At the hybrid DFT (HSE06) level, ScZrRuZn (space group #216) shows a DOS near E$_F$ (about ±0.2 eV) of 0.561 states/eV per atom.
According to r2SCAN+D3(BJ), Cs2RbKF4 (space group P2/m) has a direction-averaged optical dielectric constant of 2.178 and a directionally averaged long-wavelength refractive index of 1.476.
At the GLLB-SC level, hexagonal ZnTe (space group #186) (+1.12% shear, axes [1$\bar{1}$00] and [11$\bar{2}$0]) shows a calculated E$_g$^dir of 1.954 eV. When ZnTe (P63mc) is measured, the band gap is 2.3 eV (nanostructure, micro-photoluminescence of single nanowires at room temperature).
According to PET-OMat-S (machine-learned potential), Ti4VCo (space group P4/mmm) has a maximum phonon frequency at Γ (simulation cell) of 264.4 1/cm.
At the rVV10 level, InAsSb$_2$Se$_2$Te$_4$ (space group #6) shows a ΔH$_f$ of -0.14 eV per atom.
According to DFT (r2SCAN), MoMn$_2$O$_6$ (space group #162) has a ΔH$_f$ of -2.04 eV per atom.
At the PBEsol+D3(BJ) level, Cs$_5$AgBr$_4$ (space group #139) shows a m$_h$* (harmonic average over directions) of 0.509 mₑ.
According to rigid-ion Morse (force field), ZnZrO$_3$ (space group #161) has a volume per atom of 11.5 Å³ per atom.
At the hybrid DFT (HSE06) level, γ-TiCu (space group P4/nmm) (+1.5% shear strain between [100] and [001]) shows a DOS near E$_F$ (about ±0.2 eV) of 0.435 states/eV per atom, a mean Fermi velocity ⟨v$_F$⟩ of 4.781 10⁵ m/s, a strain energy of 0.802 meV atom⁻¹ and a shear stress component of 1.185 GPa.
According to DFT (r2SCAN), WMoPt4 (space group P4/mmm) (+2.4% uniaxial strain along [001]) has a cell parameter a of 2.739 Å, a length of lattice vector c of 12.32 Å, a calculated density of 19.04 g/cc, a mean nearest-neighbour (NN) spacing of 2.739 Å, a distance from tungsten to the closest atom in its first coordination shell of 2.739 Å and a distance from W to its farthest first-shell neighbor of 2.755 Å.
According to hybrid DFT (HSE06), NbNiGe (space group #216) (at the lattice parameters of NbNiSn) has a magnetization M of 0.12 μB/atom.
At the PBEsol+DMFT level, Ni9In2Sb (space group P-3m1) shows a maximum long-time d-shell magnetic moment in the paramagnetic phase of 0.142 Bohr magnetons, a largest instantaneous d-shell magnetic moment of 0.993 Bohr magnetons and a quasiparticle mass enhancement factor m*/m$_b$ of 1.697.
At the PET-OMat-S (machine-learned potential) level, Nb5VCN5 (space group P3m1) shows a ΔH$_f$ of -0.98 eV per atom.
According to DFT (PBEsol), Rb$_2$SeBr$_4$ (space group #139) has an elastic constant C$_{33}$ of 17.49 GPa, an elastic constant C$_{44}$ of 5.85 GPa, a Poisson's ratio from the Hill-averaged bulk and shear moduli of 0.253, a longitudinal wave speed c$_L$ in a polycrystal of 2.231 km/s, a polycrystalline shear wave velocity of 1.283 km/s and a Debye temperature from elastic constants of 127.2 K.
At the DD-RSH-CAM level, CaZrF$_6$ (space group #67) shows a calculated bandgap of 12.57 eV.
At the HSEsol level, Ni$_2$PdSn (space group #194) shows a calculated bandgap of 0.00 eV.
According to hybrid DFT (HSE06), Ca3WO6 (space group P21/c) (+2.4% biaxial strain in the (100) plane) has a calculated E$_g$^dir of 4.938 eV, a strain energy of 11.02 meV atom⁻¹ and a mean in-plane stress (negative in compression) of 5.554 GPa.
At the DFT (PBEsol) level, Ba$_2$ZnO$_2$Br$_2$ (space group #12) (at the lattice parameters of Sr$_2$ZnO$_2$Br$_2$) shows a lowest zone-center optical phonon frequency (negative if imaginary) of 73.57 1/cm, a direction-averaged optical dielectric constant of 4.258 and a directionally averaged long-wavelength refractive index of 2.063.
At the LAK level, CaPbO2S (space group P4mm) shows a volume per atom of 19.3 Å³ per atom.
According to LAK, Y$_2$ScGaN$_4$ (space group #47) (at the lattice parameters of Y$_2$ScInN$_4$) has a calculated E$_g$^dir of 0.994 eV.
At the DFT (LDA) level, CeTeH (space group #194) shows a volume per atom of 19.9 Å³ per atom.
According to DFT (r2SCAN), KLaS$_2$ (space group #166) (ε = +3% along [1$\bar{1}$00], all other strain components zero) has a calculated bandgap of 3.04 eV. Experiment gives KLaS2 (R-3m) a band gap of 3.82 eV (doped, band edge in photoluminescence excitation).
At the DFT (PBEsol) level, Pb2MgS2Se (space group I4/mmm) shows a m$_h$* (harmonic average over directions) of 0.358 mₑ, a Hill-averaged shear modulus G$_H$ of 21.58 GPa, a VRH Young's modulus of 57.41 GPa, an elastic constant C$_{11}$ of 97.84 GPa and an elastic constant C$_{12}$ of 52.02 GPa.
According to hybrid DFT (HSE06), YFe$_2$SiP (space group #107) (remark: without LO-TO splitting) has a highest phonon wavenumber at q = 0 (without LO–TO splitting) of 444 1/cm.